{"compound": "rhombohedral BaSrO2", "space_group": "R-3m", "system": "pH: 7", "method": "a Pourbaix diagram (r2SCAN, with tabulated energies of ions and oxides)", "ΔG_pbx (pH 7, 1.23 V) [eV/atom]": 1.12, "mole fraction of constituent elements other than O and H leached or evolved as gas at 1.23 V, pH 7 [%]": 100, "V(O-containing solid products)/V(parent) at pH 7, E = 1.23 V": 0.0}
{"compound": "monoclinic SnSi31O64", "space_group": "C2", "system": "pH: 7", "method": "a Pourbaix diagram (r2SCAN, with tabulated energies of ions and oxides)", "ΔG_pbx (pH 7, 1.23 V) [eV/atom]": 0.06, "mole fraction of constituent elements other than O and H leached or evolved as gas at 1.23 V, pH 7 [%]": 97, "V(O-containing solid products)/V(parent) at pH 7, E = 1.23 V": 0.0}
{"compound": "rhombohedral Sc6MoO12", "space_group": "R-3", "system": "pH: 7", "method": "a Pourbaix diagram (r2SCAN, with tabulated energies of ions and oxides)", "ΔG_pbx (pH 7, 1.23 V) [eV/atom]": 0.01, "mole fraction of constituent elements other than O and H leached or evolved as gas at 1.23 V, pH 7 [%]": 14, "V(O-containing solid products)/V(parent) at pH 7, E = 1.23 V": 0.8}
{"compound": "cubic Sr3CaO4", "space_group": "Pm-3m", "system": "pH: 7", "method": "a Pourbaix diagram (r2SCAN, with tabulated energies of ions and oxides)", "ΔG_pbx (pH 7, 1.23 V) [eV/atom]": 0.97, "mole fraction of constituent elements other than O and H leached or evolved as gas at 1.23 V, pH 7 [%]": 100, "V(O-containing solid products)/V(parent) at pH 7, E = 1.23 V": 0.0}
{"compound": "Hf2CN", "space_group": "R-3m", "system": "pH: 7", "method": "a Pourbaix diagram (r2SCAN, with tabulated energies of ions and oxides)", "ΔG_pbx (pH 7, 1.23 V) [eV/atom]": 5.43, "mole fraction of constituent elements other than O and H leached or evolved as gas at 1.23 V, pH 7 [%]": 50, "V(O-containing solid products)/V(parent) at pH 7, E = 1.23 V": 1.4}
{"compound": "tetragonal BaAg2O2", "space_group": "I4_1/amd", "system": "pH: 7", "method": "a Pourbaix diagram (r2SCAN, with tabulated energies of ions and oxides)", "ΔG_pbx (pH 7, 1.23 V) [eV/atom]": 0.52, "mole fraction of constituent elements other than O and H leached or evolved as gas at 1.23 V, pH 7 [%]": 100, "V(O-containing solid products)/V(parent) at pH 7, E = 1.23 V": 0.0}
{"compound": "tetragonal Ni2PtGa", "space_group": "P4/mmm", "system": "pH: 7", "method": "a Pourbaix diagram (r2SCAN, with tabulated energies of ions and oxides)", "ΔG_pbx (pH 7, 1.23 V) [eV/atom]": 2.45, "mole fraction of constituent elements other than O and H leached or evolved as gas at 1.23 V, pH 7 [%]": 12, "V(O-containing solid products)/V(parent) at pH 7, E = 1.23 V": 2.0}